Calculated properties

## Cu3Au-type PtCu₃
DFT-PBEsol results
a-axis lattice constant: 3.664 Å
mass density: 13.03 g/cm³
mean NN distance: 2.591 Å
lab value: a = 3.682 Å (ordered Cu3Au type)

## cubic Laves phase Au₂Pb
DFT-PBEsol results
a-axis lattice constant: 7.954 Å
mass density: 15.87 g/cm³
mean NN distance: 2.974 Å
lab value: a = 7.93 Å (cF24)

## antiperovskite Ca₃NSb
DFT-PBEsol results
a-axis lattice constant: 4.810 Å
mass density: 3.819 g/cm³
mean NN distance: 2.604 Å
lab value: a = 4.854 Å (powder X-ray diffraction)

## orthorhombic OsB₂ [Pmmn, orthorhombic], (010) plane strained biaxially by -1.2%
DFT-PBEsol results
a-axis lattice constant: 2.828 Å
cell parameter along the b axis: 4.707 Å
lattice parameter c: 4.014 Å
mass density: 13.16 g/cm³
mean NN distance: 1.937 Å
minimum distance from Os to its nearest neighbors: 2.153 Å
lab value: OsB2 (orthorhombic OsB2 type, Pmmn): a = 4.673, b = 2.87, c = 4.079 Å (single crystal, 100 K, Pmmn setting, single-crystal XRD, on the paper's own axes); unstrained OsB2 (orthorhombic, Pmmn): density 12.83 g/cm³ (theoretical density)

## Ti2CS [P63/mmc], -2% biaxial strain in the (0001) plane
DFT-PBEsol results
a-axis lattice constant: 3.102 Å
lattice parameter c: 11.28 Å
mass density: 4.940 g/cm³
mean NN distance: 2.204 Å
minimum distance from S to its nearest neighbors: 2.463 Å
d_max from S to its first coordination shell: 2.463 Å
lab value: unstrained Ti2CS (Ti2CS type, P63/mmc): a = 3.209, c = 11.21 Å (298 K); unstrained Ti2CS (P63/mmc): density 4.62 g/cm³ (theoretical density from lattice parameters)

## rhombohedral Al₄C₃ [R3̄m, rhombohedral], (0001) plane strained biaxially by -1%
DFT-PBEsol results
a-axis lattice constant: 3.304 Å
lattice parameter c: 25.06 Å
mass density: 3.027 g/cm³
mean NN distance: 1.958 Å
minimum distance from Al to its nearest neighbors: 1.919 Å
d_max from Al to its first coordination shell: 2.179 Å
lab value: unstrained Al4C3 (D7_1, R-3m): a = 3.338, c = 25.117 Å; unstrained Al4C3 (hexagonal, R-3m): density 2.95 g/cm³ (298 K)

## IrO2 [P42/mnm], at 3 GPa
DFT-PBEsol results
a-axis lattice constant: 4.453 Å
lattice parameter c: 3.148 Å
mass density: 11.93 g/cm³
mean NN distance: 1.945 Å
minimum distance from Ir to its nearest neighbors: 1.945 Å
d_max from Ir to its first coordination shell: 1.982 Å
lab value: IrO2 (rutile, P42/mnm) at ambient pressure: a = 4.49, c = 3.14 Å; IrO2 (tetragonal, P42/mnm) at ambient pressure: density 11.7 g/cm³ (298 K)

## rocksalt MgSe
DFT-PBEsol results
a-axis lattice constant: 5.450 Å
mass density: 4.239 g/cm³
mean NN distance: 2.725 Å
minimum distance from Se to its nearest neighbors: 2.725 Å
d_max from Se to its first coordination shell: 2.725 Å
lab value: a = 5.45 Å (rock-salt, 298 K), density 4.21 g/cm³ (rock salt)

## rocksalt ZrC
DFT-PBEsol results
a-axis lattice constant: 4.672 Å
mass density: 6.726 g/cm³
mean NN distance: 2.336 Å
lab value: a = 4.689 Å (NaCl type), density 6.63 g/cm³ (298 K)

## T2-MgAl2C2 [P-3m1], -1% uniaxial strain along [11-20]
DFT-PBEsol results
a-axis lattice constant: 3.377 Å
lattice parameter c: 5.779 Å
mass density: 2.997 g/cm³
mean NN distance: 2.092 Å
minimum distance from Al to its nearest neighbors: 1.997 Å
d_max from Al to its first coordination shell: 2.203 Å
lab value: unstrained MgAl2C2 (P-3m1): a = 3.368 Å

## O3-NaRhO₂ [R3̄m, rhombohedral]
DFT-r2SCAN results
a-axis lattice constant: 3.121 Å
lattice parameter c: 15.27 Å
mass density: 6.105 g/cm³
mean NN distance: 2.145 Å
lab value: a = 3.097, c = 15.527 Å (diffraction)

## wurtzite SiGe [P6₃mc, hexagonal], (0001) plane strained biaxially by -1.6%
DFT-r2SCAN results
a-axis lattice constant: 3.841 Å
lattice parameter c: 6.481 Å
mass density: 4.040 g/cm³
mean NN distance: 2.369 Å
minimum distance from Ge to its nearest neighbors: 2.369 Å
d_max from Ge to its first coordination shell: 2.406 Å

## rocksalt AgCl, relaxed from the rocksalt structure
DFT-PBEsol results
a-axis lattice constant: 5.449 Å
mass density: 5.885 g/cm³
mean NN distance: 2.724 Å
shortest Ag–X distance (X any atom): 2.724 Å
lab value: a = 5.549 Å (chlorargyrite, rock salt, 299 K, X-ray diffraction), density 5.56 g/cm³ (single crystal, 293 K)

## delta′-NbN [P63/mmc], -1.2% biaxial strain in the (0001) plane
DFT-PBEsol results
a-axis lattice constant: 2.923 Å
lattice parameter c: 5.545 Å
mass density: 8.656 g/cm³
mean NN distance: 2.184 Å
minimum distance from N to its nearest neighbors: 2.184 Å
d_max from N to its first coordination shell: 2.184 Å
lab value: unstrained NbN (δ', anti-NiAs type, P63/mmc): a = 2.968, c = 5.535 Å (nominal formula, NbNx); unstrained NbN (δ, cubic, Fm-3m): density 8.3 g/cm³

## fcc Cu
DFT-PBEsol results
a-axis lattice constant: 3.568 Å
mass density: 9.296 g/cm³
mean NN distance: 2.523 Å
lab value: a = 3.615 Å (fcc, precise measurement), density 8.9 g/cm³ (fcc, 298 K)

## MgCu2-type ZrZn₂
DFT-PBEsol results
a-axis lattice constant: 7.278 Å
mass density: 7.648 g/cm³
mean NN distance: 2.721 Å
minimum distance from Zn to its nearest neighbors: 2.573 Å
d_max from Zn to its first coordination shell: 2.573 Å
lab value: a = 7.393 Å, density 7.16 g/cm³ (cubic)

## Na3As-type Li₃P
DFT-PBEsol results
a-axis lattice constant: 4.230 Å
mass density: 1.469 g/cm³
lab value: a = 4.273 Å (Na3As type), density 1.43 g/cm³ (hexagonal)

## alpha-MgH₂ [P4₂/mnm, tetragonal]
DFT-PBEsol results
a-axis lattice constant: 4.472 Å
lattice parameter c: 3.007 Å
mass density: 1.454 g/cm³
mean NN distance: 1.925 Å
minimum distance from Mg to its nearest neighbors: 1.925 Å
d_max from Mg to its first coordination shell: 1.947 Å
lab value: a = 4.501, c = 3.01 Å (α, rutile), density 1.45 g/cm³ (tetragonal, 298 K)

## LiBSiO₄ [I4̄, tetragonal], at 10 gigapascals
DFT-PBEsol results
a-axis lattice constant: 4.270 Å
lattice parameter c: 6.682 Å
mass density: 2.994 g/cm³
mean NN distance: 1.548 Å
minimum distance from B to its nearest neighbors: 1.460 Å
d_max from B to its first coordination shell: 1.460 Å
lab value: LiBSiO4 (I-4) at ambient pressure: a = 4.399, c = 6.837 Å

## rock-salt CaS [Fm-3m]
DFT-PBEsol results
a-axis lattice constant: 5.639 Å
mass density: 2.672 g/cm³
mean NN distance: 2.819 Å
minimum distance from Ca to its nearest neighbors: 2.819 Å
d_max from Ca to its first coordination shell: 2.819 Å
lab value: a = 5.695 Å (powder, 298 K), density 2.59 g/cm³ (oldhamite, cubic)

## BaAlGeH [P3m1, trigonal]
DFT-PBEsol results
a-axis lattice constant: 4.330 Å
lattice parameter c: 5.100 Å
mass density: 4.771 g/cm³
mean NN distance: 2.148 Å
minimum distance from Al to its nearest neighbors: 1.741 Å
d_max from Al to its first coordination shell: 1.741 Å
lab value: a = 4.344 Å (295 K, powder X-ray diffraction)

## magnesium arsenide (Mg₃As₂) [C2/m, monoclinic]
DFT-PBEsol results
a-axis lattice constant: 7.365 Å
cell parameter along the b axis: 4.271 Å
lattice parameter c: 6.682 Å
mass density: 3.520 g/cm³
mean NN distance: 2.663 Å
average distance between As and its 7 nearest neighbours: 2.753 Å
lab value: Mg3As2 (phase not stated): density 3.148 g/cm³ (298 K, cubic)

## zincblende ZnSe, at 1 gigapascals
DFT-PBEsol results
a-axis lattice constant: 5.603 Å
mass density: 5.452 g/cm³
mean NN distance: 2.426 Å
minimum distance from Zn to its nearest neighbors: 2.426 Å
d_max from Zn to its first coordination shell: 2.426 Å
ΔV/V_0: -1.446 %
lab value: ZnSe (F-43m) at ambient pressure: density 5.266 g/cm³; ZnSe (zincblende, F-43m) at ambient pressure: a = 5.67 Å (300 K)

## alpha-LiAlO2 [R-3m], -3% uniaxial strain along [0001]
DFT-PBEsol results
a-axis lattice constant: 2.812 Å
lattice parameter c: 13.77 Å
mass density: 3.482 g/cm³
mean NN distance: 1.952 Å
minimum distance from Li to its nearest neighbors: 2.069 Å
d_max from Li to its first coordination shell: 2.069 Å
lab value: unstrained LiAlO2 (α, R-3m): a = 2.799, c = 14.18 Å, density 3.41 g/cm³

## galena (PbS), at 4 gigapascals
DFT-PBEsol results
a-axis lattice constant: 5.778 Å
mass density: 8.239 g/cm³
mean NN distance: 2.889 Å
minimum distance from S to its nearest neighbors: 2.889 Å
d_max from S to its first coordination shell: 2.889 Å
ΔV/V_0: -5.980 %
lab value: PbS (cubic, Fm-3m) at ambient pressure: density 7.6 g/cm³ (298 K); PbS (halite, Fm-3m) at ambient pressure: a = 5.936 Å (298 K)

## wurtzite BP, (112̄0) plane strained biaxially by -1.2%
DFT-PBEsol results
a-axis lattice constant: 3.153 Å
lattice parameter c: 5.212 Å
mass density: 3.069 g/cm³
mean NN distance: 1.934 Å
minimum distance from B to its nearest neighbors: 1.934 Å
d_max from B to its first coordination shell: 1.953 Å
lab value: unstrained BP (sphalerite, F-43m): density 2.97 g/cm³ (theoretical (X-ray) density)

## calcium cadmium phosphide (CaCd₂P₂) [P3̄m1, trigonal], (0001) plane strained biaxially by -1.2%
DFT-PBEsol results
a-axis lattice constant: 4.201 Å
lattice parameter c: 6.990 Å
mass density: 5.081 g/cm³
mean NN distance: 2.652 Å
minimum distance from P to its nearest neighbors: 2.579 Å
d_max from P to its first coordination shell: 2.941 Å
lab value: unstrained CaCd2P2 (CaAl2Si2 type, P-3m1): a = 4.277, c = 7.031 Å (X-ray diffraction), density 4.87 g/cm³ (X-ray density, X-ray diffraction)

## diamond cubic Sn, at 2 gigapascals
DFT-PBEsol results
a-axis lattice constant: 6.445 Å
mass density: 5.890 g/cm³
mean NN distance: 2.791 Å
minimum distance from Sn to its nearest neighbors: 2.791 Å
d_max from Sn to its first coordination shell: 2.791 Å
ΔV/V_0: -4.260 %
lab value: Sn (diamond, Fd-3m) at ambient pressure: a = 6.46 Å (gray tin); Sn (grey tin, Fd-3m) at ambient pressure: density 5.75 g/cm³ (293 K)

## tantalum silicide (Ta₂Si) [I4/mcm, tetragonal], at 8 gigapascals
DFT-PBEsol results
a-axis lattice constant: 6.072 Å
lattice parameter c: 4.981 Å
mass density: 14.10 g/cm³
mean NN distance: 2.558 Å
minimum distance from Ta to its nearest neighbors: 2.593 Å
d_max from Ta to its first coordination shell: 3.216 Å
lab value: Ta2Si (tetragonal, I4/mcm) at ambient pressure: a = 6.157 Å, density 13.54 g/cm³ (X-ray density)

## rocksalt PbSe [Fm3̄m, cubic]
DFT-PBEsol results
a-axis lattice constant: 6.101 Å
mass density: 8.371 g/cm³
mean NN distance: 3.050 Å
average distance between Pb and its 6 nearest neighbours: 3.050 Å
lab value: a = 6.124 Å (halite, 298 K), density 8.15 g/cm³ (300 K)

## fcc Pd
DFT-r2SCAN results
a-axis lattice constant: 3.914 Å
mass density: 11.79 g/cm³
mean NN distance: 2.768 Å
average distance between Pd and its 12 nearest neighbours: 2.768 Å
lab value: a = 3.888 Å (fcc), density 12.02 g/cm³ (wrought metal)

## ScAuGe [P63mc], +1% biaxial strain in the (0001) plane
DFT-PBEsol results
a-axis lattice constant: 4.353 Å
lattice parameter c: 6.736 Å
mass density: 9.449 g/cm³
mean NN distance: 2.678 Å
minimum distance from Sc to its nearest neighbors: 2.840 Å
d_max from Sc to its first coordination shell: 3.368 Å
lab value: unstrained ScAuGe (P63mc): a = 4.308, c = 6.846 Å (X-ray diffraction)